Hg1 Se1 [R-3] / hybrid DFT (HSE06) / computed band gap: 2.01 eV [measured: Hg1 Se1 (F-43m): band gap = 0.0 eV (zero-gap material)]
Na2 O2 [Pnma] / hybrid DFT (HSE06) / computed band gap: 4.16 eV
Co3 Ni7 Si2 [P-3m1] / DFT (r2SCAN) / net moment: 0.00 μB per atom
Br2 O1 S1 [P2$_1$/c] / r²SCAN+D4 / net moment: 0.00 μB per atom
Cr1 O7 V2 [C2] / DFT (r2SCAN) / density: 3.49 g/cm³ / energy above competing phases: 52 meV/atom / cohesive energy: 5.61 eV/atom / states at Fermi level: 0.07 per eV per atom
alpha-BaZn$_2$As$_2$ [Pnma] / HSEsol / computed band gap: 0.68 eV [measured: BaZn2As2 (tetragonal ThCr2Si2-type (beta), I4/mmm): band gap = 0.23 eV (ceramic, four-probe dc conductivity)]
H6 Li1 Mn2 Re1 [Fm-3m] / r²SCAN+rVV10 / density: 6.52 g/cm³ / energy above competing phases: 79 meV/atom / cohesive energy: 3.15 eV/atom
LaOBr [P4/nmm] / DFT-PBE / net moment: 0.00 μB per atom
Cs2 F6 Th1 [P-3m1] / DFT (r2SCAN) / net moment: 0.00 μB per atom
Ge1 La1 Ti1 [P4/nmm] / DFT (r2SCAN) / density: 6.02 g/cm³ / energy above competing phases: 6 meV/atom / cohesive energy: 4.89 eV/atom / states at Fermi level: 0.51 per eV per atom
As4 La1 Ru4 Sr1 [P4/mmm] / DFT (r2SCAN) / bulk modulus: 91 GPa
Bi1 Hf2 O6 Rb1 [R3] / PBEsol, harmonic / lowest optical phonon at Γ (negative if imaginary) by PBEsol: 76 cm⁻¹ / highest phonon at Γ without the LO shift by PBEsol: 782 cm⁻¹ / lowest phonon among the waves that double the cell (negative if imaginary) by PBEsol: 45 cm⁻¹ / most imaginary phonon (negative, or 0 if there is none) by PBEsol: 0 cm⁻¹ / top of the phonon spectrum by PBEsol: 789 cm⁻¹ / mean phonon frequency by PBEsol: 286 cm⁻¹